DFT results

1. AlB2-type TaB2 in P6/mmm: DFT-PBEsol electronic density of states near the Fermi level (within about 0.2 eV) 0.336 states/eV per atom, average Fermi velocity 8.795 10⁵ m/s, unscreened plasma energy averaged over polarisation directions 9.227 eV, intraband plasma frequency ωp (E ∥ ab) 9.113 eV, intraband plasma frequency ωp (E ∥ c) 9.451 eV, directionally averaged resistivity–mean free path product 5.696 10⁻¹⁶ Ω m²
2. MoTiTaP3 in P3m1, No. 156: DFT-PBEsol electronic density of states near the Fermi level (within about 0.2 eV) 0.382 states/eV per atom, arithmetic mean of the Voigt and Reuss shear moduli 113.6 GPa, Young's modulus (Voigt–Reuss–Hill average) 285.0 GPa, elastic stiffness constant C11 268.1 GPa, elastic stiffness constant C12 113.6 GPa, elastic stiffness constant C13 159.8 GPa
3. AlWCO in P3m1, on the lattice of AlWCN: DFT-PBEsol electronic density of states near the Fermi level (within about 0.2 eV) 0.549 states/eV per atom, average Fermi velocity 2.450 10⁵ m/s, unscreened plasma energy averaged over polarisation directions 3.007 eV, intraband plasma frequency ωp (E ∥ ab) 3.269 eV, intraband plasma frequency ωp (E ∥ c) 2.396 eV, directionally averaged resistivity–mean free path product 14.79 10⁻¹⁶ Ω m²
4. hexagonal vanadium diboride: DFT-PBEsol electronic density of states near the Fermi level (within about 0.2 eV) 0.392 states/eV per atom, average Fermi velocity 5.052 10⁵ m/s, arithmetic mean of the Voigt and Reuss shear moduli 255.5 GPa, Young's modulus (Voigt–Reuss–Hill average) 596.8 GPa, elastic stiffness constant C11 710.8 GPa, elastic stiffness constant C12 126.0 GPa; vs experiment: Young's modulus = 510 GPa
5. Pb3Y in Pm-3m, No. 221, constrained to the YIn3 lattice: DFT (LDA) (remark: doubtful) electronic density of states near the Fermi level (within about 0.2 eV) 0.467 states/eV per atom, average Fermi velocity 6.687 10⁵ m/s
6. NbWHfC3 in P3m1, No. 156: PW91 electronic density of states near the Fermi level (within about 0.2 eV) 0.348 states/eV per atom
7. γ-CuTi-type AgZr: rVV10 electronic density of states near the Fermi level (within about 0.2 eV) 0.590 states/eV per atom, average Fermi velocity 4.569 10⁵ m/s
8. WTa2CN2 in P-6m2, No. 187: DFT-PBE electronic density of states near the Fermi level (within about 0.2 eV) 0.269 states/eV per atom
9. WZrC in P3m1, No. 156, constrained to the TiWC lattice: DFT-PBE electronic density of states near the Fermi level (within about 0.2 eV) 0.621 states/eV per atom, average Fermi velocity 2.540 10⁵ m/s
10. Nb2Ta in I4/mmm, No. 139: DFT (r2SCAN) electronic density of states near the Fermi level (within about 0.2 eV) 1.335 states/eV per atom, average Fermi velocity 5.053 10⁵ m/s, arithmetic mean of the Voigt and Reuss shear moduli 43.03 GPa, Young's modulus (Voigt–Reuss–Hill average) 119.8 GPa, elastic stiffness constant C11 268.1 GPa, elastic stiffness constant C12 138.2 GPa
11. fcc iridium, shear strain of +5.4% between the [001] and [110] directions: RPBE electronic density of states near the Fermi level (within about 0.2 eV) 1.002 states/eV per atom, average Fermi velocity 7.289 10⁵ m/s, unscreened plasma energy averaged over polarisation directions 10.30 eV, directionally averaged resistivity–mean free path product 3.751 10⁻¹⁶ Ω m², energy relative to the unstrained structure 33.69 meV per atom, shearing stress (τ) 12.96 GPa; vs experiment: Ir (Fm-3m): product of resistivity and mean free path = 3.8 10⁻¹⁶ Ω m² (film, 295 K, by Fuchs' model, Fuchs-Sondheimer fit of resistivity against thickness)
12. Ga2Ca in R-3m, No. 166: DFT-PBEsol electronic density of states near the Fermi level (within about 0.2 eV) 0.499 states/eV per atom, average Fermi velocity 6.795 10⁵ m/s, unscreened plasma energy averaged over polarisation directions 5.731 eV, intraband plasma frequency ωp (E ∥ c) 4.015 eV, directionally averaged resistivity–mean free path product 12.83 10⁻¹⁶ Ω m², (ρλ)_ab 10.50 10⁻¹⁶ Ω m²
13. Ca3SiN in Pm-3m, on the lattice of Ca3GeN: PBEsol+SOC electronic density of states near the Fermi level (within about 0.2 eV) 0.761 states/eV per atom
14. fluorite-type cobalt disilicide in Fm-3m, No. 225, at 5 GPa: vdW-DF-cx electronic density of states near the Fermi level (within about 0.2 eV) 0.338 states/eV per atom, average Fermi velocity 7.548 10⁵ m/s
15. ScS (scandium monosulfide) in Fm-3m, No. 225, constrained to the YS lattice: DFT-PBEsol electronic density of states near the Fermi level (within about 0.2 eV) 0.661 states/eV per atom, average Fermi velocity 6.104 10⁵ m/s, unscreened plasma energy averaged over polarisation directions 5.784 eV, directionally averaged resistivity–mean free path product 9.498 10⁻¹⁶ Ω m²
16. MoTi in Pm-3m, No. 221: optB88-vdW electronic density of states near the Fermi level (within about 0.2 eV) 1.740 states/eV per atom, average Fermi velocity 4.128 10⁵ m/s, unscreened plasma energy averaged over polarisation directions 8.419 eV, directionally averaged resistivity–mean free path product 3.731 10⁻¹⁶ Ω m²
17. CsCl-type RuTi, (001) biaxial strain, ε = -0.5%: DFT-PBE electronic density of states near the Fermi level (within about 0.2 eV) 0.267 states/eV per atom, average Fermi velocity 6.483 10⁵ m/s, energy relative to the unstrained structure 1.036 meV per atom, half-trace of the in-plane stress tensor (compression negative) -2.311 GPa
18. PtAl3 in Pm-3n, No. 223: DFT (LDA) electronic density of states near the Fermi level (within about 0.2 eV) 0.318 states/eV per atom
19. rhombohedral Sb in R-3m, +1% biaxial strain in the (0001) plane: DFT-PBEsol (remark: doubtful) electronic density of states near the Fermi level (within about 0.2 eV) 0.076 states/eV per atom, unscreened plasma energy averaged over polarisation directions 2.689 eV, intraband plasma frequency ωp (E ∥ ab) 2.966 eV, directionally averaged resistivity–mean free path product 64.63 10⁻¹⁶ Ω m², (ρλ)_ab 56.18 10⁻¹⁶ Ω m²
20. AuIn2 in Fm-3m, +1.6% biaxial strain in the (001) plane: PBE+D3(BJ) electronic density of states near the Fermi level (within about 0.2 eV) 0.348 states/eV per atom, average Fermi velocity 11.35 10⁵ m/s
21. Cd3V in I4/mmm, No. 139: PW91 electronic density of states near the Fermi level (within about 0.2 eV) 0.765 states/eV per atom, average Fermi velocity 3.624 10⁵ m/s, spin polarisation near the Fermi level 41.15 %, largest local magnetic moment (spin contribution) 3.189 Bohr magnetons
22. RuNb2C in P6_3/mmc, No. 194: AM05 electronic density of states near the Fermi level (within about 0.2 eV) 0.616 states/eV per atom
23. A15 Ta3Sb: DFT (LDA) electronic density of states near the Fermi level (within about 0.2 eV) 0.335 states/eV per atom
24. VTaN in P3m1, No. 156: RPBE electronic density of states near the Fermi level (within about 0.2 eV) 0.508 states/eV per atom, average Fermi velocity 4.430 10⁵ m/s